Simulation summary

With r²SCAN+SOC, we obtain for CaLa (P$\bar{3}$m1, #164) an average volume per atom of 41 Å^3/atom.
Calculations on Ag$_3$AuLa$_2$ (Pmm2, #25) (P = 2 GPa) with hybrid DFT (HSE06) yield an average volume per atom of 24 Å^3/atom.
With MACE-MPA-0 (machine-learned potential), we obtain for Y3LuO6 (P3m1) an average volume per atom of 14 Å^3/atom.
Calculations on MoWSe4 (P-6m2) with DFT (LDA) yield an average volume per atom of 20 Å^3/atom.
With rVV10, we obtain for SeSn (P3m1, #156) (remark: doubtful: it relaxed to a cell whose proportions differ from the given one's by over 8%) an average volume per atom of 31 Å^3/atom. Experiment gives SeSn (Fm-3m) a volume of 27.27 Å³/atom (diffraction).
Calculations on Ba$_2$GaO$_6$Sb (Fm$\bar{3}$m, #225) with DFT (PBEsol) yield an average volume per atom of 13 Å^3/atom.
Calculations on Sr3Ga2O6 (I4/mmm) with DFT (r2SCAN) yield an average volume per atom of 14 Å^3/atom.
With DFT (PBEsol), we obtain for TiNbCN (Pmma) an average volume per atom of 10 Å^3/atom.